crystal & symmetry & system & functional & volume per atom [A^3/atom] & lab value \\
\hline
spinel CuTi2S4 & - & -1% biaxial strain in the (001) plane & r2SCAN & 17.6 & unstrained CuTi2S4 (Fd-3m): volume = 17.89 Å³/atom (293 K, diffraction) \\
epsilon-tricobalt nitride & - & - & PBE & 9.7 & - \\
Sc2Ge2Te5 & P-3m1 & - & rev-vdW-DF2 & 28.5 & - \\
GeSb2Se2Te2 & Imm2 & - & r2SCAN & 30.1 & - \\
IrCo2NiAl4 & Pmmm & -1.5% biaxial strain in the (001) plane & MACE-MPA-0 (machine-learned potential) & 12.1 & - \\
D022 tantalum trialuminide & - & - & EAM (force field) & 16.8 & volume = 15.75 Å³/atom (293 K, diffraction) \\
sodium trifluorozincate & Pnma & +3% biaxial strain in the (001) plane & CHGNet 0.3.0 (machine-learned potential) & 12.6 & unstrained NaZnF3 (Pnma): volume = 11.72 Å³/atom (293 K, diffraction) \\
bcc elemental tantalum & - & -1% biaxial strain in the (001) plane & CHGNet 0.3.0 (machine-learned potential) & 18.3 & unstrained Ta (Im-3m): volume = 18.01 Å³/atom (diffraction) \\